Simulation summary

| crystal | space group | case | theory | cell volume per atom [A^3/atom] | measured |
|---|---|---|---|---|---|
| CuAu-type In0.5Ga0.5P | - | (001)-plane biaxial strain: -2.4% | PBEsol | 22.1 | - |
| Hf2La2O7 | P21, no. 4 | - | r2SCAN | 14.2 | - |
| SnInAg | F-43m, no. 216 | - | LDA | 24.4 | - |
| Ga2MoW2 | P4/mbm, no. 127 | - | PBEsol | 15.1 | - |
| Pb2TiBaO6 | P4mm, no. 99 | - | MACE-MPA-0 (machine-learned potential) | 15.3 | - |
| AlAsS4 | I-4 | - | PET-OMat-S (machine-learned potential) | 25.5 | - |
| In2CaSiO6 | Cc, no. 9 | under 8 GPa | r2SCAN | 12.2 | - |
| Pd2BaS4 | P21/m, no. 11 | (001)-plane biaxial strain: +1.6% | r2SCAN | 22.7 | - |
| graphite (C) | P63/mmc | -0.75% uniaxial strain along [1-100] | rVV10 | 8.8 | unstrained C (P63/mmc): volume = 8.82 Å³/atom (diffraction) |
| SrCu2PbSb2 | P-3m1 | - | PET-MAD-S 1.6 (machine-learned potential) | 25.3 | - |
| Al2Ta | P6422, no. 181 | - | r2SCAN | 16.6 | - |
| ordered Ta1.5Nb0.5O3 | P-1, no. 2 | ε_[100] = +1.2%, uniaxial | PET-OMAD-S (machine-learned potential) | 13.4 | - |
| KLaTi2O6 | Amm2 | - | SevenNet-0 (machine-learned potential) | 12.3 | - |
| FeNi | Pm-3m, no. 221 | - | MEAM (force field) | 11.6 | FeNi (P4/mmm): volume = 11.49 Å³/atom (diffraction) |
| In3Hg2Au3Se8 | P-4, no. 81 | - | r2SCAN | 28.1 | - |
| Ti4Te3SeH4I4 | R3m, no. 160 | - | r2SCAN+rVV10 | 20.4 | - |